First-principles data

matlockite-type barium fluorobromide
functional: r2SCAN+rVV10
bulk elastic modulus: 45 GPa
observed: bulk modulus 42 GPa (powder, high-pressure X-ray diffraction)